Calculated properties

LiBS$_{3}$ in Pnma by HSE06 => calculated minimum direct energy gap 2.49 eV, calculated band gap including spin-orbit coupling 2.35 eV
Rb$_{2}$GeCl$_{6}$ in Fm$\bar{3}$m by r2SCAN+rVV10 => electron density-of-states effective mass 0.51 m_e, electron effective density of states (Nc) at 300 K 9.2e+18 per cm³, energy difference between the first and second conduction bands 4.31 eV, m$_{h}$ 2.0 m_e, hole density-of-states effective mass 7.6 m_e, VB effective density of states at 300 K 5.2e+20 per cm³
KPrP$_{4}$O$_{12}$ in P2$_{1}$ by r2SCAN => average volume per atom 13.9 A^3/atom [experiment: volume = 13.73 Å³/atom (296 K, diffraction)]
Sr$_{2}$Mg(BO$_{3}$)$_{2}$ in C2/m by HSE06 => calculated minimum direct energy gap 6.52 eV, calculated band gap including spin-orbit coupling 6.52 eV [experiment: optical gap = 7.21 eV (single crystal, UV cut-off edge in transmission)]
ZrAgAuIn in F$\bar{4}$3m by r2SCAN => Zr 4d electron count per atom (filled states) 3.2, band center ε_4d − E$_{F}$ of occupied Zr states -2.81 eV, Ag 4d electron count per atom (filled states) 9.7, band center ε_4d − E$_{F}$ of occupied Ag states -5.86 eV, Au 5d electron count per atom (filled states) 9.5, band center ε_5d − E$_{F}$ of occupied Au states -5.62 eV
Cs$_{2}$NpPuSe$_{4}$ in P2/m by r2SCAN+rVV10 => magnetic moment 1.12 Bohr magnetons per atom
MnAu$_{4}$Zn$_{7}$ in P$\bar{1}$ by r2SCAN => density of states at the Fermi level with spin-orbit coupling 0.27 per eV per atom
YPbSn in Cmcm by r2SCAN => average Bader charge of Y 1.55 e, average Bader charge of Pb -0.50 e, average Bader charge of Sn -1.05 e
ordered SnTe$_{0.25}$Se$_{0.75}$ in Pm by r2SCAN+rVV10 => bulk modulus 39 GPa
MgFeP in Pnma by r2SCAN => principal EFG component V$_{zz}$ at the P site 0.81 ×10²¹ V/m², EFG asymmetry parameter η at the P site 0.18
Sc$_{4}$As$_{3}$Se in Cmmm by r2SCAN => ρλ figure of merit along the worst transport axis 23.8 ×10⁻¹⁶ Ω m²
Hf$_{5}$Mn$_{4}$Zn in P4/mmm by r2SCAN => principal EFG component V$_{zz}$ at the Zn site -0.47 ×10²¹ V/m², EFG asymmetry parameter η at the Zn site 0.00, Zn quadrupolar coupling constant C$_{Q}$ (absolute value) 1.37 MHz, frequency of the uppermost Zn NQR line 0.412 MHz
Dy2Pd2Pb in P4/mbm by r2SCAN => ⟨V$_{Bader}$⟩(Dy) 16.7 Å3, ⟨V$_{Bader}$⟩(Pd) 23.6 Å3, ⟨V$_{Bader}$⟩(Pb) 30.0 Å3
BaAmF$_{5}$ in C2/c by r2SCAN => electron mass in a direction 2° away from the perpendicular to the b–c plane 26 m_e
NbAuB in Cmcm by r2SCAN => 450 nm reflectance 45 %, 550 nm reflectance 51 %, 633 nm reflectance 52 %, 650 nm reflectance 53 %
YScCmSbO$_{7}$ in Imma by HSE06 => calculated minimum direct energy gap 4.52 eV, calculated band gap including spin-orbit coupling 3.91 eV
YCo$_{3}$Cu$_{2}$ in P6/mmm by r2SCAN => ⟨V$_{Bader}$⟩(Y) 14.4 Å3, ⟨V$_{Bader}$⟩(Co) 14.3 Å3, ⟨V$_{Bader}$⟩(Cu) 13.5 Å3
CeSe4Cl6 in P-1 by r2SCAN+rVV10 shifted to the HSE06 gap => n at 589 nm along the indicatrix axis 34° from the crystallographic c axis 2.14, refractive index n at 47° from [100] (λ = 589 nm) 3.13, real part of the refractive index at 589 nm with the electric field 29° off the b axis 3.24
FeF$_{3}$·9H$_{2}$O in R3 by r2SCAN+U+rVV10 => nearest-neighbour O–H distance 0.99 Å, nearest-neighbour H–F distance 1.53 Å, nearest-neighbour Fe–O distance 2.00 Å
La$_{4}$ZnN$_{2}$ in Cmcm by r2SCAN => La 5d electron count per atom (filled states) 1.9, band center ε_5d − E$_{F}$ of occupied La states -1.71 eV, La 4f electron count per atom (filled states) 0.2, band center ε_4f − E$_{F}$ of occupied La states -1.83 eV, Zn 3d electron count per atom (filled states) 9.9, band center ε_3d − E$_{F}$ of occupied Zn states -7.07 eV
LiNbAs$_{2}$O$_{6}$ in C2 by r2SCAN => formation energy from the elements -1.97 eV per atom
Rb$_{3}$ScNp$_{2}$O$_{9}$ in P$\bar{3}$m1 by r2SCAN shifted to the HSE06 gap => direct optical absorption onset E$_{onset}$ at 1 μm⁻¹ 3.83 eV, calculated onset–gap separation (E$_{onset}$ − E$_{gap}$) 0.47 eV, direct optical absorption onset E$_{onset}$ at 10 μm⁻¹ 3.92 eV, direct contribution to the absorption coefficient at 589 nm 0.00 per μm, η$_{max}$ of an ideal 0.5 μm thick solar cell (direct transitions only) 0.2 %
Cs3U2O7 in Cmcm by r2SCAN+U => total spin moment (SOC included) 0.94 μB per formula unit
W$_{2}$Ga$_{5}$ in P4/mbm by r2SCAN => plasma energy 3.33 eV, Fermi-surface rms average of v$_{F}$ 4.04 ×10⁵ m/s, resistivity–mean free path product (ρλ) 19.8 ×10⁻¹⁶ Ω m², plasma frequency along the direction where it is lowest 3.08 eV, maximum Drude plasma frequency 3.77 eV, figure of merit ρλ along the optimal transport axis 17.6 ×10⁻¹⁶ Ω m²
LaMnRuGe$_{2}$ in I$\bar{4}$m2 by r2SCAN => stiffness matrix element C$_{11}$ 188 GPa, stiffness matrix element C$_{12}$ 75.2 GPa, stiffness matrix element C$_{13}$ 77.1 GPa, stiffness matrix element C$_{33}$ 148 GPa, stiffness matrix element C$_{44}$ 79.1 GPa, stiffness matrix element C$_{66}$ 74.6 GPa
Ba$_{2}$PdPt$_{3}$Sb$_{4}$ in P$\bar{4}$m2 by r2SCAN => unscreened free-carrier plasma energy ħω_p 4.11 eV, minimum principal-axis bare plasma energy ħω_p,min 2.42 eV, lowest plasmon energy ħω_pl 12.12 eV, −ε′/ε″ (633 nm) 0.26, total solar absorptance of an opaque surface 45 %, daylight transmission at 10 nm thickness 44 %
BaHg2O2Cl2 in P4/mbm by r2SCAN => nearest-neighbour Hg–O distance 2.06 Å, nearest-neighbour Ba–O distance 2.77 Å, nearest-neighbour Hg–Cl distance 3.07 Å, nearest-neighbour Ba–Cl distance 3.16 Å
Na$_{4}$Ac$_{3}$SbS$_{8}$ in R$\bar{3}$m by HSE06 => calculated band gap including spin-orbit coupling 2.52 eV
scandium trialuminide in I4/mmm by r2SCAN => σ$_{abs}$/V for a small spherical nanoparticle in water at λ = 400–700 nm 12 μm²/μm³, σ$_{abs}$/V for a small spherical nanoparticle in water at λ = 700–1350 nm 5.0 μm²/μm³
D022 VNi$_{3}$ in I4/mmm by r2SCAN => shear modulus μ 110 GPa, elastic modulus 287 GPa, Poisson's ratio ν 0.30, calculated density 8.68 g cm⁻³, bulk modulus 241 GPa, universal elastic anisotropy index 0.97
C$_{38}$H$_{34}$Br$_{2}$P$_{2}$Pd in P$\bar{1}$ by r2SCAN+rVV10 => nearest-neighbour C–H distance 1.08 Å, NN C–C separation 1.38 Å, nearest-neighbour C–P distance 1.81 Å, nearest-neighbour Pd–P distance 2.35 Å, nearest-neighbour Pd–Br distance 2.45 Å
La$_{2}$Zn$_{3}$InAl$_{4}$ in P$\bar{4}$m2 by r2SCAN => PDOS(E$_{F}$) of lanthanum 5d orbitals per eV per atom of La 0.44, PDOS(E$_{F}$) of lanthanum 4f orbitals per eV per atom of La 0.083, PDOS(E$_{F}$) of zinc 3d orbitals per eV per atom of Zn 0.009, PDOS(E$_{F}$) of indium 5s orbitals per eV per atom of In 0.019, PDOS(E$_{F}$) of indium 5p orbitals per eV per atom of In 0.12, PDOS(E$_{F}$) of aluminum 3p orbitals per eV per atom of Al 0.20